crystal  space group  lab value  functional  remark  V/N [Å3/atom]
monoclinic InBi2SbS2Te4  Pm  -  SevenNet-0+D3(BJ) (machine-learned potential)  -  29.4
orthorhombic AlGa2P3  Imm2  -  r²SCAN+D3(BJ)  -  20.1
monoclinic VInSe4  P2/m  -  PBE+D3(BJ)  -  22.0
orthorhombic GaCuCoAs  Pmn21  -  r2SCAN  -  13.8
W2Ta2SeSTe6  Pm  -  PBE  doubtful: it relaxed to a cell whose proportions differ from the given one's by over 8%  27.6
rhombohedral Ca2P  R-3m  -  PET-MAD-S 1.6 (machine-learned potential)  -  34.8
orthorhombic Ga3Al3As2Sb4  C222  -  PET-OMat-S (machine-learned potential)  -  27.9
InAlO3  R3  -  PBEsol  -  10.8
tetragonal NbZrO4  P-4m2  -  SevenNet-0 (machine-learned potential)  -  11.4
monoclinic GaInO3  Cm  GaInO3 (P63/mmc): volume 11.42 Å³/atom (diffraction)  SevenNet-0 (machine-learned potential)  -  12.7
orthorhombic Ta4CN3  Fmm2  -  PET-MAD-S 1.6 (machine-learned potential)  -  10.9
monoclinic SiGe  Cm  -  PET-OMat-S (machine-learned potential)  -  22.0
Al2PSb  R3m  -  PBE  -  25.2
trigonal Si2CGe  P3m1  -  PET-OMAD-S (machine-learned potential)  -  14.9
monoclinic Pt2GeSi  Cm  -  MACE-MPA-0 (machine-learned potential)  -  16.0
cubic CuFe3  Pm-3m  -  PET-OMat-S (machine-learned potential)  -  11.7